Computed values

compound & symmetry & system & observed & method & remark & result \\
\hline
BiSb3S2Te4 & Pm & sheet, 1 layer & - & HSE06+D3 & - & mean nearest-neighbour distance 2.777 Å; thickness between the outermost atoms 7.419 Å; unit-cell parameter a 4.146 Å; length of lattice vector b 7.356 Å \\
AuAgF6 & P312 & neutral Cu interstitial, 24-atom cell & - & r²SCAN & - & maximum displacement of a host atom from its unrelaxed position 1.384 Å \\
Y6SbTe3S2 & C2/m & (010) surface, 12.3 Å film & - & HSE06 & - & workfunction 2.79 eV \\
CsRb2LaF6 & C2/m & - & - & PET-MAD-S 1.6 (machine-learned potential) & - & wavenumber of the lowest-lying optical phonon at the Brillouin zone centre (negative if imaginary) -33.19 cm⁻¹ \\
ScPd$_{2}$Sn & P6$_{3}$/mmc, no. 194 & - & ScPd2Sn (Fm-3m): band gap = 0 eV (a metal, no gap) & HSE06 & - & theoretical bandgap energy 0.00 eV \\
YPo & Fm$\bar{3}$m, no. 225 & point defect Va$_\text{Y}^{0}$, 32-atom supercell & - & GGA-PBEsol & - & DOS within ~0.4 eV of E$_{F}$ 0.622 states/eV per atom \\
SrAg$_{2}$GaSi & - & (100)-oriented film, ~9 Å thick, indexed on the ordered crystal's axes, outermost Ag replaced by Pd & - & r²SCAN & - & theoretical bandgap energy 0.00 eV \\
Cs$_{2}$SrMnBr$_{6}$(10$\bar{1}$0) surface & P$\bar{3}$m1, no. 164 & t$_{film}$ = 20.0 Å & - & r²SCAN & - & surface energy 0.09 J/m² \\
Ti$_{4}$TaAl$_{5}$(110) surface & P4/mmm, no. 123 & t$_{film}$ = 7.9 Å & - & r²SCAN & - & DOS within ~0.2 eV of E$_{F}$ 0.886 states/eV per atom \\
Zn$_{7}$Al(100) surface & I4/mmm, no. 139 & t$_{film}$ = 5.8 Å & - & r²SCAN & doubtful & DOS within ~0.2 eV of E$_{F}$ 0.335 states/eV per atom \\
BeCd$_{4}$S$_{5}$ & I$\bar{4}$, no. 82 & - & - & GGA-PBEsol & - & electron band mass 0.16 m0 \\
NbRu3Ge2 & P4/mmm & (110) surface, 8.5 Å film & - & HSE06 & - & DOS within ~0.2 eV of E$_{F}$ 0.295 states/eV per atom \\
Ag$_{9}$Ga$_{2}$Sn & P4/mmm, no. 123 & point defect Cd$_\text{Ag}$ (site 2 of 4), 1 out of 18 & - & TM & doubtful: the cell isn't fully relaxed & DOS within ~0.4 eV of E$_{F}$ 0.295 states/eV per atom \\
BiGeSbTe4 & Pm, No. 6 & - & BiGeSbTe4 (trigonal, R-3m): band gap = 0.2 eV & LDA & - & theoretical bandgap energy 0.28 eV \\
D03 Mn$_{3}$Si & - & point defect Ge$_\text{Si}$, 1 out of 8 & - & GGA-PBEsol & doubtful & DOS within ~0.4 eV of E$_{F}$ 0.947 states/eV per atom; DOS spin polarization near E$_{F}$ 66.26 %; net magnetic moment of the simulation cell (spin only) 8.555 Bohr magnetons; highest spin magnetic moment among all atomic sites 2.277 Bohr magnetons \\
RaMoF6 & R-3m & S substituting for F, 1 in 18 & - & GGA-PBEsol & - & net magnetic moment of the simulation cell (spin only) 5 Bohr magnetons; highest spin magnetic moment among all atomic sites 1.203 Bohr magnetons \\
TiPt$_{2}$(010) surface & Immm, no. 71 & t$_{film}$ = 5.7 Å & - & HSE03+SOC & - & theoretical bandgap energy 0.00 eV \\
Pd$_{13}$B$_{2}$ & P$\bar{1}$, no. 2 & point defect Cd$_\text{Pd}$ (site 6 of 7), 1 out of 26 & - & GGA-PBEsol & - & DOS within ~0.4 eV of E$_{F}$ 0.846 states/eV per atom \\
CaBi$_{2}$TiO$_{6}$ & R3, no. 146 & point defect Hf$_\text{Bi}$ (3-fold site), 1 out of 6 & - & LDA & doubtful: it includes the strain energy of another functional's geometry & energy of substitution -4.86 eV \\
Nb$_{4}$InTe$_{4}$Se$_{4}$ & F$\bar{4}$3m, no. 216 & point defect Nb$_\text{Se}^{0}$, pure-element reservoirs, 52-atom supercell & - & MS1 & doubtful: it includes the strain energy of another functional's geometry & formation energy E$_{f}$ 3.68 eV \\
Ce$_{5}$Si$_{3}$ & I4/mcm, no. 140 & point defect Sn$_\text{Si}$ (10-fold site), 1 out of 12 & - & SevenNet-l3i5 (machine-learned potential) & - & energy of substitution 0.12 eV \\
Hf$_{2}$Si(10$\bar{1}$0) surface & P$\bar{6}$2m, no. 189 & t$_{film}$ = 12.5 Å & - & r²SCAN & - & DOS within ~0.2 eV of E$_{F}$ 0.657 states/eV per atom \\
Ta$_{3}$AsP$_{2}$(11$\bar{2}$0) surface & P$\bar{6}$m2, no. 187 & t$_{film}$ = 9.9 Å & - & r2SCAN+SOC & - & DOS within ~0.2 eV of E$_{F}$ 0.338 states/eV per atom \\
Ba$_{6}$PN$_{2}$(010) surface & C2/m, no. 12 & t$_{film}$ = 4.1 Å & - & HSE06 & - & theoretical bandgap energy 0.00 eV \\